- Ta4Ru2N3 [C2/m]: DFT-r2SCAN volume 12.8 Å³/atom
- orthorhombic F5 Ga1 Ta1 [Immm]: DFT-r2SCAN density of states within about 0.2 eV of the Fermi level 0.655 states/eV per atom
- monoclinic O12 Si3 Sn2 Ti1 [P2], +2% biaxial strain in the (100) plane: DFT-PBEsol mean electron effective mass 0.90 m_e
- Ge2 Se1 Te1, free-standing 2D crystal, +2% uniaxial strain in its plane, at right angles to a shortest lattice vector, other dimensions held: LDA+SOC (remark: doubtful) mean electron effective mass 0.63 m_e
- hexagonal-diamond Ge [P63/mmc], +2.4% uniaxial strain along [11-20], other dimensions held: GFN1-xTB (tight binding) (remark: without LO-TO splitting) highest zone-center phonon frequency 222 cm-1; vs experimental value: unstrained Ge (4-layer polytype, P63/mmc): highest zone-centre phonon = 299 cm⁻¹ (powder, Raman)
- behierite (BTaO$_{4}$): DFT-PBEsol lowest optical phonon at the zone centre (negative if imaginary) 152.7 cm⁻¹, mean electronic relative permittivity 5.190, long-wavelength refractive index (mean over directions) 2.278, birefringence (extraordinary less ordinary index) -0.007
- rhombohedral Hf1 O6 Pb2 Sn1 [R3m]: HSE06@PBE computed band gap 4.50 eV
- Mo4GaSe4S4 [Cm], -2.25% uniaxial strain along [001], other dimensions held: DFT-PBEsol largest spin moment on one atom 0.122 μB, energy relative to the unstrained cell 5.054 meV/atom, uniaxial stress, positive in tension -3.938 GPa
- hexagonal Ga1 Si1 Ti2 [P6$_{3}$/mmc]: DFT-PBE volume 17.4 Å³/atom
- Sn2GeSi [R3m], +2.4% uniaxial strain along [11-20], other dimensions held: PET-MAD-S 1.6 (machine-learned potential) energy relative to the unstrained cell 3.611 meV/atom, uniaxial stress, positive in tension 1.720 GPa
- tetragonal Be1 Cd1 Pb2 Ti1 [P4/nmm]: DFT-PBEsol spin polarisation near the Fermi level -5.06 %, largest spin moment on one atom 0.100 μB
- PtIrSi [F-43m]: MACE-MPA-0 (machine-learned potential) shear modulus (Hill average) 85.75 GPa, Young's modulus (Hill average) 229.1 GPa, elastic constant C11 395.2 GPa, elastic constant C12 151.6 GPa, elastic constant C44 67.57 GPa, Poisson's ratio (Hill average) 0.336